C1b MnAuSb / vdW-DF-cx (remark: not the ground state) / average volume per atom: 22.0 Å³ per atom; vs measured: volume = 21.58 Å³/atom (diffraction)